Simulation summary

magnesium indium sulfide [Fd-3m] by DFT (LDA) → V/N 22 Å3/atom; vs measured: volume = 21.80 Å³/atom (diffraction)
SnSi2GeO8 [P2] by DFT-PBEsol → V/N 9 Å3/atom
Cs2TeBr3Cl3 [Fmm2] by PET-OMAD-S (machine-learned potential) → V/N 34 Å3/atom
lithium thioantimonite [R-3] by PET-OMat-S (machine-learned potential) → V/N 21 Å3/atom
cubic Cs3Sb [Fm-3m] by PET-OMAD-S+D3(BJ) (machine-learned potential) → V/N 42 Å3/atom
Na4IrO4 [I4/m] by SevenNet-l3i5 (machine-learned potential) → V/N 14 Å3/atom
IrMoO5 [Amm2] by PET-MAD-S 1.6 (machine-learned potential) → V/N 13 Å3/atom
ZnMg3SeS3 [Amm2] by DFT-PBEsol → V/N 18 Å3/atom
PZT 50/50 [R3m] by revPBE+U → V/N 14 Å3/atom
cubic SZO by RPBE → V/N 15 Å3/atom; vs measured: SrZrO3 (Pnma): volume = 13.79 Å³/atom (diffraction)
AlB2-type HfB2 [P6/mmm] by PET-OMAD-S (machine-learned potential) → V/N 10 Å3/atom; vs measured: volume = 9.90 Å³/atom (diffraction)
rock-salt InN [Fm-3m] by DFT-PBE → V/N 13 Å3/atom; vs measured: InN (P63mc): volume = 15.39 Å³/atom (diffraction)